Compound	Space group	System	Method	Remark	Result	expt.
monoclinic Li5Cu3Mn4O12	C2/m, monoclinic	-	r2SCAN+U	-	calculated E_g (direct) 1.25 eV	-
PdCrSe3	P2/m	-	r2SCAN+rVV10	-	max. atomic moment 2.97 Bohr magnetons; net magnetization 0.34 T; magnitude of the spin polarization at the Fermi level 71 %; magnetic energy difference ΔE = E_other − E_FM (lowest-energy other order) 5 meV per magnetic atom	-
monoclinic RbN	C2/m, monoclinic	-	r²SCAN	-	mass density 3.24 g cm⁻³; ΔE vs. competing phases 79 meV per atom; energy of cohesion 2.83 eV per atom	-
tetragonal SmRu2Si2	I4/mmm, tetragonal	spin-unpolarized	r²SCAN	-	modulus of rigidity (G) 88 GPa; E-modulus 221 GPa	-
monoclinic Bi2SiS5	P21/c, monoclinic	-	r2SCAN+rVV10	-	mass density 5.09 g cm⁻³; ΔE vs. competing phases 61 meV per atom; energy of cohesion 3.67 eV per atom	-
ScBeCH	P63mc	-	r²SCAN	-	atomic volume 9 Å^3/atom	-
orthorhombic FeNiB	Fmmm, orthorhombic	double counting: fixed, bands: r2scan, kelvin: 600	r2SCAN+DMFT at 600 K with a fixed double counting, paramagnetic	-	DMFT spectral gap in the paramagnetic state 0.0 eV	-
monoclinic Cu3Zn2O5	C2/m, monoclinic	-	r²SCAN	-	atomic volume 10 Å^3/atom	-
monoclinic LiBeSc5V2N8	P2/m, monoclinic	-	r²SCAN	-	modulus of rigidity (G) 158 GPa; E-modulus 376 GPa	-
orthorhombic WNi3P5	Imm2, orthorhombic	-	r2SCAN+rVV10	-	formation energy from the elements -0.2 eV per atom	-
triclinic BiMnF6	P-1, triclinic	-	r2SCAN+U+rVV10	the magnetic order is undecided	max. atomic moment 3.33 Bohr magnetons	-
tetragonal GaSbO4	P-421m, tetragonal	-	r²SCAN	-	mass density 6.54 g cm⁻³; ΔE vs. competing phases -102 meV per atom; energy of cohesion 4.55 eV per atom	GaSbO4 (tetragonal, P42/mnm): density = 6.54 g/cm³ (powder, experimental density)
D023 ZrAl3	I4/mmm, tetragonal	-	r²SCAN	-	atomic volume 17 Å^3/atom	volume = 17.34 Å³/atom (diffraction)
CsK2CuGe4	Pnma	-	r²SCAN	-	formation energy from the elements -0.2 eV per atom	-
Cu3B7O13Br	F-43c	-	r²SCAN	-	max. atomic moment 0.74 Bohr magnetons; net magnetization 0.00 T; magnetic energy difference ΔE = E_other − E_FM (lowest-energy other order) -8 meV per magnetic atom	-
tetragonal BaMg2Fe2Cu2P4	I4mm, tetragonal	-	r²SCAN	-	mass density 4.92 g cm⁻³; energy of cohesion 3.89 eV per atom; DOS at E_F 0.335 per eV per atom	-
zinc-blende LiI	F-43m, cubic	-	r²SCAN	-	bulk modulus 16 GPa	LiI (rocksalt, Fm-3m): bulk modulus = 17.1 GPa (293 K)
orthorhombic AuSiNS	Pbca, orthorhombic	-	r2SCAN+rVV10	-	atomic volume 16 Å^3/atom	-
Fe5Al6	Immm	-	r²SCAN	-	modulus of rigidity (G) 79 GPa; E-modulus 198 GPa	-
tetragonal NbO(PO4)	P-4m2, tetragonal	(001) surface	r²SCAN	-	surface formation energy 0.9 J m⁻²	-
hexagonal SrZr2O5	P63, hexagonal	-	r²SCAN	-	total magnetic moment per atom 0.0 μB per atom	-
trigonal NaSc3Sb2O8	P-3m1, trigonal	-	r2SCAN+rVV10	-	mass density 3.79 g cm⁻³; ΔE vs. competing phases 236 meV per atom; energy of cohesion 5.62 eV per atom	-
Ti3MoAl2	P4/mmm	-	r²SCAN	-	bulk modulus 134 GPa	-
monoclinic SrO2	C2/c, monoclinic	-	r²SCAN	-	bulk modulus 77 GPa	-
BaTi(BO3)2	R-3m	-	r2SCAN+rVV10	-	total magnetic moment per atom 0.0 μB per atom	-
tetragonal In5Ge3	P-4m2, tetragonal	-	r²SCAN	-	formation energy from the elements 0.0 eV per atom	-
hexagonal Fe3GaRh2O9 (0001) surface	P63/mcm, hexagonal	-	r2SCAN+U	-	ionisation energy 5.9 eV	-
tetragonal ordered Mg0.25Zn0.75Se	I-42m, tetragonal	-	HSE	-	calculated E_g (direct) 2.62 eV; mass density 4.65 g cm⁻³; ΔE vs. competing phases 10 meV per atom	-
monoclinic Ga3AlO3	C2/m, monoclinic	-	r²SCAN	-	mass density 5.42 g cm⁻³; ΔE vs. competing phases 61 meV per atom; energy of cohesion 4.83 eV per atom; DOS at E_F 0.10 per eV per atom	-
tetragonal PmUSn3	P4/mmm, tetragonal	-	r²SCAN	-	mass density 8.34 g cm⁻³; ΔE vs. competing phases 154 meV per atom; DOS at E_F 0.68 per eV per atom	-
YZr2Se	P4/nmm	no spin	r²SCAN	-	mass density 6.02 g cm⁻³; energy of cohesion 5.40 eV per atom; DOS at E_F 1.064 per eV per atom	-
Ca2ZrS4	Cmmm	-	r2SCAN+rVV10	-	calculated band gap 1.9 eV	-